Task: estimate the GGA-PBEsol result for Na$_{2}$Fe$_{2}$OSe$_{2}$ (space group I4/mmm, tetragonal) (90° spin spiral).
Answer: density of states within about 0.4 eV of the Fermi energy 0.593 states/eV per atom, maximum atom-resolved spin moment 3.240 μ_B and energy relative to the FM-initialized state -7.572 meV per Fe atom
Measurements on Na2Fe2OSe2 (I4/mmm) find an ordered moment of 3 μB (powder, for Fe, 57Fe Mössbauer hyperfine field extrapolated to 0 K).

Q: What does vdW-DF-C09 give for TiMo$_{3}$SSe$_{7}$ (space group Pm, monoclinic)?
A: The density of states within about 0.4 eV of the Fermi energy is 0.382 states/eV per atom.

Task: estimate the MS-PBEl result for VWS₃Se (space group P3m1) (at a pressure of 8 GPa).
Answer: density of states within about 0.4 eV of the Fermi energy 0.199 states/eV per atom, electron spin polarization in an energy window around E$_{F}$ -45.29 % and maximum atom-resolved spin moment 0.877 μ_B

Q: What does r²SCAN give for Sc$_{2}$Pd$_{4}$ZnIn intermetallic (space group C2/m, monoclinic) (R$\bar{3}$m-type ordering)?
A: The density of states within about 0.4 eV of the Fermi energy is 0.517 states/eV per atom.

Task: estimate the optB88-vdW result for TaNb$_{2}$Mo$_{3}$ intermetallic (space group I4/mmm, tetragonal).
Answer: density of states within about 0.4 eV of the Fermi energy 0.692 states/eV per atom

Q: What does AM05 give for FeIr2Zn (space group R-3m) (spins tetrahedral) (remark: doubtful)?
A: The density of states within about 0.4 eV of the Fermi energy is 0.907 states/eV per atom and the energy relative to the FM-initialized state is 74.22 meV per Fe atom.

Q: What does HSE give for CrPt$_{9}$Au$_{2}$ intermetallic (space group P4/mmm, tetragonal)?
A: The density of states within about 0.4 eV of the Fermi energy is 0.606 states/eV per atom, the electron spin polarization in an energy window around E$_{F}$ is 2.31 % and the maximum atom-resolved spin moment is 3.148 μ_B.

Q: What does r²SCAN give for Ta2Nb9 (space group C2/m) (+1.5% uniaxial strain along [001])?
A: The density of states within about 0.4 eV of the Fermi energy is 1.378 states/eV per atom, the ΔE vs. the undeformed cell is 1.428 meV per atom and the uniaxial stress (+ tensile, − compressive) is 1.535 GPa.

Task: estimate the GGA-PBEsol result for GeSi$_{3}$C$_{3}$ (space group R3m, rhombohedral) (P = 2.5 GPa).
Answer: density of states within about 0.4 eV of the Fermi energy 0.197 states/eV per atom

Task: estimate the GGA-PBEsol result for TiTa$_{3}$Nb$_{2}$Ru$_{6}$ intermetallic (space group P4mm, tetragonal).
Answer: density of states within about 0.4 eV of the Fermi energy 0.838 states/eV per atom, VRH shear modulus G 87.46 GPa, polycrystalline Young's modulus (Hill) 235.1 GPa, second-order elastic constant C$_{11}$ 400.3 GPa, second-order elastic constant C$_{12}$ 151.1 GPa and second-order elastic constant C$_{13}$ 201.2 GPa

Task: estimate the r²SCAN result for Ni$_{8}$CuAu$_{3}$ intermetallic (space group P$\bar{6}$m2, hexagonal).
Answer: density of states within about 0.4 eV of the Fermi energy 1.154 states/eV per atom, electron spin polarization in an energy window around E$_{F}$ -69.39 % and maximum atom-resolved spin moment 0.783 μ_B

Task: estimate the AM05 result for CoPdAu$_{2}$In intermetallic (space group P3m1, trigonal) (+2% strain applied along the [0001] axis).
Answer: density of states within about 0.4 eV of the Fermi energy 1.034 states/eV per atom and maximum atom-resolved spin moment 1.868 μ_B

Q: What does OFR2 give for the zirconium titanium selenide ZrTi$_{4}$Se$_{10}$ (space group P$\bar{3}$m1, trigonal) (P = 1 GPa)?
A: The density of states within about 0.4 eV of the Fermi energy is 0.331 states/eV per atom.

Q: What does HSE give for HgInGa4Se8 (space group P-42m)?
A: The density of states within about 0.4 eV of the Fermi energy is 0.252 states/eV per atom.

Task: estimate the SCAN result for the titanium tantalum carbide TiTa$_{3}$C$_{2}$ (space group C2/m, monoclinic).
Answer: density of states within about 0.4 eV of the Fermi energy 0.518 states/eV per atom

Task: estimate the AM05 result for the palladium indium tin antimonide Pd$_{3}$InSn$_{2}$Sb$_{6}$ (space group R$\bar{3}$, rhombohedral).
Answer: density of states within about 0.4 eV of the Fermi energy 0.531 states/eV per atom

Task: estimate the r²SCAN result for Pt$_{3}$Ni$_{3}$GeSi$_{5}$ (space group P4mm, tetragonal).
Answer: density of states within about 0.4 eV of the Fermi energy 0.266 states/eV per atom, VRH shear modulus G 71.45 GPa, polycrystalline Young's modulus (Hill) 189.3 GPa, second-order elastic constant C$_{11}$ 208.7 GPa, second-order elastic constant C$_{12}$ 158.8 GPa and second-order elastic constant C$_{13}$ 132.2 GPa

Task: estimate the BLYP result for Ba$_{6}$Re$_{2}$N$_{6}$O (space group R$\bar{3}$, rhombohedral).
Answer: density of states within about 0.4 eV of the Fermi energy 0.564 states/eV per atom and maximum atom-resolved spin moment 0.000 μ_B

Task: estimate the HSE03 result for Sr$_{2}$PtAuAl$_{12}$ intermetallic (space group I4/mmm, tetragonal).
Answer: density of states within about 0.4 eV of the Fermi energy 0.224 states/eV per atom

Q: What does HSE give for Ni$_{8}$B$_{3}$C (space group P422, tetragonal)?
A: The density of states within about 0.4 eV of the Fermi energy is 0.361 states/eV per atom.

Q: What does GGA-PBEsol give for Ti$_{8}$AsP$_{3}$Sb$_{4}$ (space group I4/mmm, tetragonal)?
A: The density of states within about 0.4 eV of the Fermi energy is 0.620 states/eV per atom.

Q: What does r²SCAN give for VNi3Se4 (space group Ima2) (remark: doubtful: the cells may be in different spin or electronic states, so their differences needn't come from the stated change)?
A: The density of states within about 0.4 eV of the Fermi energy is 0.677 states/eV per atom and the energy per atom referenced to the P$\bar{4}$3m atomic arrangement is 77.34 meV per atom.

Q: What does r²SCAN give for MgHfPtZn intermetallic (space group P$\bar{4}$2m, tetragonal)?
A: The density of states within about 0.4 eV of the Fermi energy is 0.361 states/eV per atom.

Task: estimate the GGA-PBEsol result for Au$_{6}$Pt$_{5}$ intermetallic (space group Immm, orthorhombic).
Answer: density of states within about 0.4 eV of the Fermi energy 0.803 states/eV per atom